1. GaAlO$_{3}$ (space group Cm, monoclinic), under biaxial strain of +1.6% in the (001) plane, other dimensions fixed: HSE06@PBE theoretical energy gap 4.50 eV; vs measured: GaAlO3 (alloy, R-3c): band gap = 6.45 eV (film, XPS energy-loss onset)
2. ordered Ga$_{0.5}$Al$_{0.5}$As (space group P3m1, trigonal): PBEsol theoretical energy gap 0.70 eV
3. MgSnO2 (space group P4mm): GW (G0W0@PBE) theoretical energy gap 2.49 eV
4. TaTi$_{3}$Si$_{4}$ (space group Pmmm, orthorhombic), P = 3 GPa: PBEsol theoretical energy gap 0.00 eV
5. Sn5S8Se2 (space group P-3m1), P-3m1 order with 20% unlike pairs: HSE06@PBE theoretical energy gap 1.46 eV; vs measured: SnS1.6Se0.4 (alloy, P-3m1): optical gap = 1.9 eV (300 K, piezoreflectance)
6. LaBO$_{3}$ (lanthanum borate) (space group Pnma, orthorhombic), P = 6 GPa: PBE theoretical energy gap 5.01 eV
7. Li$_{2}$Pt (space group P6$_{3}$/mmc, hexagonal): revPBE theoretical energy gap 0.00 eV
8. In$_{2}$AlAs$_{3}$ (space group I$\bar{4}$m2, tetragonal): r2SCAN theoretical energy gap 0.79 eV
9. RbNaHI (space group P4mm, tetragonal), -1% uniaxial deformation along [001]: PBE+D3 theoretical energy gap 3.47 eV
10. alpha-aluminum hydride, +1% uniaxial deformation along [0001]: HSE06@PBE theoretical energy gap 3.16 eV; vs measured: unstrained AlH3 (R-3c): optical gap = 3.72 eV (powder, UV-vis diffuse reflectance absorption edge)
11. RuPt$_{2}$NiSi$_{4}$ (space group Pm, monoclinic): WC theoretical energy gap 0.00 eV
12. wurtzite InAs (space group P63mc): B3PW91 (remark: doubtful: the run may have ended in a false, metastable or unconverged electronic or spin state) theoretical energy gap 0.40 eV; vs measured: InAs (wurtzite, P63mc): band gap = 0.44 eV (nanostructure, 300 K, polarized photocurrent spectroscopy)
13. SnPtS$_{4}$ (space group P$\bar{3}$m1, trigonal), under biaxial strain of +2.25% in the (0001) plane, other dimensions fixed: GW (G0W0@PBE) theoretical energy gap 1.06 eV
14. ordered GaP$_{0.25}$As$_{0.75}$ (space group Pc, monoclinic), under biaxial strain of +3% in the (010) plane, other dimensions fixed: PBE0 theoretical energy gap 1.78 eV; vs measured: GaP0.25As0.75 (alloy, F-43m): band gap = 1.72 eV (film, photoluminescence)
15. ScPb$_{2}$BiO$_{6}$ (space group Amm2, orthorhombic): HSE06 theoretical energy gap 0.62 eV
16. TaTiSi$_{2}$ (space group R$\bar{3}$m, rhombohedral), biaxial ε$_{∥}$ = -3%, (0001) plane: RPBE theoretical energy gap 0.00 eV